Simulation summary

* sulfur monobromide (S2Br2) (Aea2, #41): diffusion Monte Carlo on cohesion (with LDA's fixed nodes, against r2SCAN+rVV10) correction by diffusion Monte Carlo to the cohesive energy -0.17 eV per atom
* SrBiO2Br (Cmmm): r2SCAN+rVV10 volume 21.0 Å³ per atom; vs lab value: SrBiO2Br (Cmcm): volume 20.88 Å³/atom (diffraction)
* Li2Ca2Te3 (R-3m): DFT-PBE volume 28.5 Å³ per atom
* rubidium lanthanum sulfide (RbLaS2) (R-3m, #166): r2SCAN+rVV10 volume 30.4 Å³ per atom; vs lab value: volume 30.54 Å³/atom (293 K, diffraction)
* P2 S6 Sn1 (R3, #146): DFT-PBE calculated band gap 1.21 eV; vs lab value: P2 S6 Sn1 (layered rhombohedral R3): band gap 2.3 eV (single crystal, UV-Vis-NIR transmission)
* Na1 S4 Si1 Y1 (Ama2, #40): HSEsol magnetic moment 0.00 μB per atom
* Ce-Sc-Co compound CeScCo4 (F-43m, #216): DFT-PBE shear modulus 44.6 GPa, Young's modulus 122 GPa
* Li-Pr-Pb compound LiPrPb6 (P6_3/mmc, #194): DFT-r2SCAN (remark: 4f moments left out) magnetic moment 0.00 μB per atom
* As1 Be1 Ga1 Te1 (R3m, #160): DFT-r2SCAN magnetic moment 0.00 μB per atom
* hafnium nickel antimonide (Hf6NiSb2) (P-62m, #189): DFT-r2SCAN magnetic moment 0.00 μB per atom
* Sm-Rh-Be-In compound SmRh6Be2In (Fm-3m, #225): DFT-r2SCAN density 10.05 g/cm³, energy above competing phases 244 meV/atom, states at Fermi level 0.84 per eV per atom
* thallium scandium hafnium sulfide (TlScHfS4) (Cmc2_1, #36): r2SCAN+rVV10 bulk modulus 66 GPa
* lithium zinc indium phosphide (LiZnIn3P4) (P-4m2, #115): DFT-r2SCAN magnetic moment 0.00 μB per atom
* Rb2HgF4 (Amm2): DFT-HSE06 calculated band gap 4.06 eV
* S1 Se1 Ta1 (P3m1, #156): r2SCAN+rVV10 magnetic moment 0.00 μB per atom
* sodium lead chloride (Na2PbCl4) (P4/mmm, #123): r2SCAN+rVV10 share of Pb s in the valence edge 30 %